DFT results

NaInS2 in R-3m
functional: DFT-PBE
average volume per atom: 22 Å3/atom
observed: volume 20.76 Å³/atom (diffraction)

Ti2CdN2 in P4mm, at 10 gigapascals
functional: DFT-PBEsol
density of states N(E) averaged over approximately EF ± 0.2 eV: 0.432 states/eV per atom